Computed values

Calculations on a (010) slab of SnGe₄Si (Cm) (H-passivated thin film, t = 4.1 Å) with HSE06 hybrid DFT yield a calculated bandgap of 2.55 eV.

With r2SCAN meta-GGA, we obtain for ordered In₀.₄Ga₀.₆P₀.₂Sb₀.₈ (R3m) a calculated bandgap of 0.00 eV.

With HSEsol, we obtain for a two-dimensional (2D) nanosheet of ordered Hf₀.₅Ti₀.₅Se₂ a calculated bandgap of 0.55 eV.

With r²SCAN+D4, we obtain for a (001) slab of Rb₂CdCl₂Br₂ (I4/mmm) (8.4 Å slab) a calculated bandgap of 3.55 eV.

With HISS, we obtain for a (101̄1) slab of scandium cobalt germanide ScCo₆Ge₆ (P6/mmm) (11.3 Å slab) a calculated bandgap of 0.00 eV.

With HSE03, we obtain for a (101̄0) slab of PdAgSn₂ intermetallic (P3̄m1) (10.8 Å slab) a calculated bandgap of 0.00 eV.

With HSE03, we obtain for Sc₃AsSe₂ (C2/m) a calculated bandgap of 0.00 eV.

Calculations on a (110) slab of palladium platinum germanide PdPt₃Ge₂ (Pmc2₁) (9.9 Å slab) with optB88-vdW yield a calculated bandgap of 0.00 eV.

With HSEsol, we obtain for a (100) slab of MgAg₂SiS₄ (I4̄2m) (8.2 Å slab) a calculated bandgap of 1.59 eV.

With SG4, we obtain for Ag4Au4Al (Cm) a calculated bandgap of 0.00 eV.

With HSE06 hybrid DFT, we obtain for a (100) slab of zirconium telluride Zr₂Te (C2/m) (15.2 Å slab) a calculated bandgap of 0.00 eV.

Calculations on the (010) surface of Cd2SnO4 (C2/m) (8.2 Å film) with HSE06 hybrid DFT yield a calculated bandgap of 2.18 eV.

With HSE06 hybrid DFT, we obtain for a (110) slab of ordered Ba₀.₅Sr₁.₅Cu (C2/m) (4.2 Å slab) a calculated bandgap of 0.00 eV.

With DFT (PBEsol), we obtain for Sc₄Mo₄B₃C₃ (P1̄) a calculated bandgap of 0.00 eV.

Calculations on a (100) slab of calcium lanthanum nitride Ca₅LaN₄ (C2/m) (15.2 Å slab) with HSE06 hybrid DFT yield a calculated bandgap of 0.00 eV.

Calculations on the (111) surface of K2IrBr6 (Fm-3m) (5.9 Å film) with r2SCAN meta-GGA yield a calculated bandgap of 0.00 eV.

Calculations on a (001) slab of calcium magnesium germanide CaMgGe (Pnma) (8.3 Å slab) with HSEsol+SOC yield a calculated bandgap of 0.34 eV.

With HSE12s, we obtain for a sheet of BiSb2GaTe6 (P1) (1 layer) a calculated bandgap of 1.04 eV.

Calculations on MgLaPt (P4/nmm) with r2SCAN meta-GGA yield a calculated bandgap of 0.00 eV.

Calculations on hexagonal perovskite Ba₅Nb₄O₁₅ with HSE06 hybrid DFT yield a calculated bandgap of 4.16 eV. In the lab, it shows a band gap of 3.59 eV (powder, UV-vis diffuse reflectance).

With HSE06+D3(BJ), we obtain for a two-dimensional (2D) nanosheet of PuBr3-type neodymium bromide (2-layer) a calculated bandgap of 2.71 eV.

With HISS, we obtain for the (111) surface of Rb2RuI6 (Fm-3m) (19.1 Å film) a calculated bandgap of 1.55 eV.

With HSE06 hybrid DFT, we obtain for a (112̄0) slab of magnesium palladium antimonide Mg₂Pd₃Sb (P3̄m1) (4.5 Å slab) a calculated bandgap of 0.00 eV.

Calculations on a (101̄0) slab of zirconium iron silicide Zr₂Fe₃Si (P6₃/mmc) (4.3 Å slab) with HSE06 hybrid DFT yield a calculated bandgap of 0.00 eV.